First-principles data

- HfZrTi2O8 (C222), +1% uniaxial strain along [010]: PET-OMat-S (machine-learned potential) V/N 13.1 Å³/atom
- HfSnO<sub>4</sub> (Cmmm, #65), +1% biaxial strain in the (001) plane: PET-OMAD-S (machine-learned potential) V/N 12.5 Å³/atom
- ordered In<sub>0.25</sub>Ga<sub>0.75</sub>P (R3m, #160): PBEsol V/N 21.4 Å³/atom
- ordered PtGe<sub>0.25</sub>Si<sub>0.75</sub> (R3m, #160): SevenNet-l3i5 (machine-learned potential) V/N 15.4 Å³/atom
- Zn<sub>3</sub>As<sub>2</sub> (Ia-3, #206), -2% biaxial strain in the (001) plane: PBE V/N 20.8 Å³/atom; vs measured: unstrained Zn3As2 (Pn-3m): volume = 19.61 Å³/atom (diffraction)
- Fe<sub>2</sub>Sb (P4/nmm, #129): PET-OMat-S (machine-learned potential) (remark: not the ground state) V/N 15.7 Å³/atom
- Hf<sub>2</sub>V<sub>2</sub>CN<sub>3</sub> (C2/m, #12), +2% biaxial strain in the (100) plane: r2SCAN V/N 10.7 Å³/atom
- ordered Si<sub>0.5</sub>Sn<sub>0.5</sub> (Cm, #8): PET-OMAD-S (machine-learned potential) V/N 26.7 Å³/atom
- Ag<sub>2</sub>Mn<sub>2</sub>TeO<sub>6</sub> (C2/m, #12): PBE+U V/N 15.5 Å³/atom
- ordered Hf<sub>0.5</sub>Ti<sub>0.5</sub>Ge (Pmmn, #59): MACE-MPA-0 (machine-learned potential) (remark: doubtful) V/N 17.5 Å³/atom
- ordered Sn<sub>0.25</sub>Si<sub>0.75</sub>O<sub>2</sub> (P2/m, #10): rigid-ion Morse (force field) V/N 9.2 Å³/atom
- orthorhombic NiGe, +1% biaxial strain in the (001) plane: SevenNet-0 (machine-learned potential) V/N 13.7 Å³/atom; vs measured: unstrained NiGe (Pnma): volume = 13.40 Å³/atom (diffraction)